DFT results

hexagonal CaCu2Cd3 (P6/mmm, hexagonal)
functional: r2SCAN meta-GGA
highest vibration at Γ, without the longitudinal shift: 208 cm⁻¹
lowest optical vibration: 43 cm⁻¹
frequency of Ca in step with its own copies: 125 cm⁻¹

tetragonal zircon BiVO4 (I41/amd)
functional: r2SCAN meta-GGA
highest vibration at Γ, without the longitudinal shift: 877 cm⁻¹
strongest Raman line between 700 and 1400 cm⁻¹: 877 cm⁻¹
scattering efficiency of the strongest Raman line between 700 and 1400 cm⁻¹: 1140.0 10⁻⁹ per cm and steradian
scattering efficiency of all the Raman lines between 700 and 1400 cm⁻¹, longitudinal ones aside: 1513.7 10⁻⁹ per cm and steradian
share of the strongest Raman line between 700 and 1400 cm⁻¹ in the spectrum's area: 35 %
observed: highest zone-centre phonon = 858 cm⁻¹ (Raman)

CsTeF5 (P1)
functional: r2SCAN meta-GGA
highest vibration at Γ, without the longitudinal shift: 609 cm⁻¹
strongest Raman line between 120 and 400 cm⁻¹: 241 cm⁻¹
scattering efficiency of the strongest Raman line between 120 and 400 cm⁻¹: 10.3 10⁻⁹ per cm and steradian
scattering efficiency of all the Raman lines between 120 and 400 cm⁻¹, longitudinal ones aside: 28.0 10⁻⁹ per cm and steradian
share of the strongest Raman line between 120 and 400 cm⁻¹ in the spectrum's area: 8 %

orthorhombic NaBO2 (Pnma, orthorhombic)
functional: r2SCAN meta-GGA
highest vibration at Γ, without the longitudinal shift: 1606 cm⁻¹
frequency of the strongest Raman line above 50 cm⁻¹: 1532 cm⁻¹
scattering efficiency of the strongest Raman line above 50 cm⁻¹: 21.0 10⁻⁹ per cm and steradian
scattering efficiency of all the Raman lines above 50 cm⁻¹, longitudinal ones aside: 65.2 10⁻⁹ per cm and steradian
share of the strongest Raman line in the area of all above 50 cm⁻¹, longitudinal ones aside: 32 %

orthorhombic SrMg5Sn3 (Cmcm, orthorhombic)
functional: r2SCAN meta-GGA
highest vibration at Γ, without the longitudinal shift: 309 cm⁻¹
lowest optical vibration: 50 cm⁻¹
frequency of Sr in step with its own copies: 77 cm⁻¹

orthorhombic SnBrF (Pnma, orthorhombic)
functional: r2SCAN+rVV10
highest vibration at Γ, without the longitudinal shift: 320 cm⁻¹
strongest Raman line between 120 and 400 cm⁻¹: 156 cm⁻¹
scattering efficiency of the strongest Raman line between 120 and 400 cm⁻¹: 1531.7 10⁻⁹ per cm and steradian
scattering efficiency of all the Raman lines between 120 and 400 cm⁻¹, longitudinal ones aside: 1771.2 10⁻⁹ per cm and steradian
share of the strongest Raman line between 120 and 400 cm⁻¹ in the spectrum's area: 56 %

orthorhombic Sc3RuC4 (Immm, orthorhombic)
functional: r2SCAN meta-GGA
highest vibration at Γ, without the longitudinal shift: 1146 cm⁻¹
lowest optical vibration: 188 cm⁻¹
root-mean-square frequency of the vibrations: 482 cm⁻¹

B1 ThC
functional: r2SCAN meta-GGA
highest vibration at Γ, without the longitudinal shift: 121 cm⁻¹
lowest optical vibration: 121 cm⁻¹
root-mean-square frequency of the vibrations: 85 cm⁻¹

tetragonal CaCl2F8 (P4/mcc, tetragonal)
functional: r2SCAN meta-GGA
highest vibration at Γ, without the longitudinal shift: 698 cm⁻¹
scattering efficiency of the strongest Raman line between 120 and 400 cm⁻¹: 87.3 10⁻⁹ per cm and steradian
scattering efficiency of all the Raman lines between 120 and 400 cm⁻¹, longitudinal ones aside: 321.3 10⁻⁹ per cm and steradian
share of the strongest Raman line between 120 and 400 cm⁻¹ in the spectrum's area: 12 %

TaH2 (P63mc)
functional: r2SCAN meta-GGA
highest vibration at Γ, without the longitudinal shift: 1525 cm⁻¹
lowest optical vibration: 72 cm⁻¹
frequency of H in step with its own copies: 1253 cm⁻¹

tetragonal CsHg2InF6 (I-4, tetragonal)
functional: r2SCAN+rVV10
highest vibration at Γ, without the longitudinal shift: 525 cm⁻¹

tetragonal SrBe3P3 (P42mc, tetragonal)
functional: r2SCAN meta-GGA
highest vibration at Γ, without the longitudinal shift: 628 cm⁻¹
lowest optical vibration: 28 cm⁻¹
frequency of Sr in step with its own copies: 78 cm⁻¹